DFT results

optB88-vdW predicts that Ba3Zr2O7 (I4/mmm) has a volume per atom of 16.2 A^3/atom.
Experiment gives MgS (Fm-3m) a volume of 17.61 Å³/atom (diffraction). PBE gives B1 MgS a volume per atom of 17.8 A^3/atom.
Stillinger-Weber (force field) gives Hg2SeTe (P3m1) a volume per atom of 30.8 A^3/atom.
PBE gives trigonal In6PAs5 (P3m1) a volume per atom of 29.1 A^3/atom.
Measurements on ZrSi (Cmcm) find a volume of 17.49 Å³/atom (diffraction). PET-MAD-S 1.6 (machine-learned potential) predicts that ZrSi (Cmcm) has a volume per atom of 20.4 A^3/atom.
WC gives SnSF2 (P4/mmm) a volume per atom of 21.0 A^3/atom.
PET-OMat-S (machine-learned potential) gives monoclinic ordered SnGe0.5Si1.5N4 (C2) a volume per atom of 11.8 A^3/atom.
r2SCAN gives orthorhombic Ga2AlAs3 (Imm2) a volume per atom of 22.8 A^3/atom.